First-principles data

WMo3N4 (C2/m), -1.2% isotropic strain within the (100) plane
functional: DFT-r2SCAN
lattice parameter a: 12.47 Å
length of lattice vector b: 2.819 Å
lattice parameter c: 4.891 Å
theoretical density: 11.08 g/cc
average nearest-neighbor distance: 2.157 Å
minimum distance from Mo to its nearest neighbors: 2.150 Å

Nb2Mo2S5Se3 (P3m1), +0.8% biaxial strain in the (0001) plane
functional: r2SCAN+D3(BJ)
lattice parameter a: 3.318 Å
lattice parameter c: 24.95 Å
theoretical density: 5.410 g/cc
average nearest-neighbor distance: 2.485 Å
minimum distance from S to its nearest neighbors: 2.438 Å
largest S–ligand distance in the first coordination shell: 2.450 Å

Sn2SSe (Pmm2), +0.75% uniaxial strain parallel to [001]
functional: DFT-PBE
lattice parameter a: 4.183 Å
length of lattice vector b: 5.966 Å
lattice parameter c: 4.330 Å
theoretical density: 5.356 g/cc
average nearest-neighbor distance: 2.846 Å
minimum distance from Sn to its nearest neighbors: 2.769 Å

LaYAl2O6 (P4/mmm), under 2.5 GPa
functional: DFT-PBE
lattice parameter a: 3.755 Å
lattice parameter c: 7.506 Å
theoretical density: 5.928 g/cc
average nearest-neighbor distance: 2.021 Å
minimum distance from La to its nearest neighbors: 2.655 Å
largest La–ligand distance in the first coordination shell: 2.694 Å

SbVSe4 (P-6m2)
functional: PBE+D3(BJ)
lattice parameter a: 3.465 Å
lattice parameter c: 12.85 Å
theoretical density: 6.072 g/cc
average nearest-neighbor distance: 2.654 Å
minimum distance from Sb to its nearest neighbors: 2.776 Å
largest Sb–ligand distance in the first coordination shell: 2.776 Å

KLiTa2O6 (Amm2)
functional: DFT-PBE
lattice parameter a: 7.951 Å
length of lattice vector b: 5.633 Å
lattice parameter c: 5.745 Å
theoretical density: 6.504 g/cc
average nearest-neighbor distance: 2.020 Å

Al6ScInN8 (R-3m), +1% isotropic strain within the (0001) plane
functional: DFT-PBE
lattice parameter a: 3.008 Å
lattice parameter c: 58.52 Å
theoretical density: 4.711 g/cc
average nearest-neighbor distance: 2.098 Å
minimum distance from Al to its nearest neighbors: 2.061 Å
largest Al–ligand distance in the first coordination shell: 2.096 Å

h-TiAl2
functional: DFT-PBEsol
lattice parameter a: 3.900 Å
length of lattice vector b: 12.05 Å
lattice parameter c: 3.972 Å
theoretical density: 3.622 g/cc
average nearest-neighbor distance: 2.710 Å
observed: a = 3.959, b = 12.094, c = 4.032 Å (diffraction, on the paper's own axes); TiAl2 (I41/amd): density = 3.512 g/cm³ (X-ray density)

Hf4SSe6Te (P3m1), -3% uniaxial strain parallel to [1-100]
functional: PBE+D3(BJ)
lattice parameter a: 3.633 Å
lattice parameter c: 24.62 Å
theoretical density: 7.809 g/cc
average nearest-neighbor distance: 2.639 Å
minimum distance from Se to its nearest neighbors: 2.625 Å
largest Se–ligand distance in the first coordination shell: 2.684 Å

Ag2Cu2Al (Immm), -1.2% isotropic strain within the (100) plane
functional: DFT-r2SCAN
lattice parameter a: 2.859 Å
length of lattice vector b: 3.634 Å
lattice parameter c: 13.79 Å
theoretical density: 8.574 g/cc
average nearest-neighbor distance: 2.637 Å
minimum distance from Al to its nearest neighbors: 2.722 Å

Li7Mn4CoO12 (C2)
functional: DFT-PBEsol
remark: not the ground state
lattice parameter a: 5.021 Å
length of lattice vector b: 8.422 Å
lattice parameter c: 9.575 Å
theoretical density: 4.303 g/cc
average nearest-neighbor distance: 1.942 Å
β angle of the conventional unit cell: 98.24 degrees

PbVO3 (P4mm), spin-restricted
functional: DFT-PBEsol
lattice parameter a: 3.848 Å
lattice parameter c: 3.842 Å
theoretical density: 8.936 g/cc
average nearest-neighbor distance: 2.077 Å
observed: PbVO3 (P4mm): a = 3.804, c = 4.677 Å (300 K, diffraction)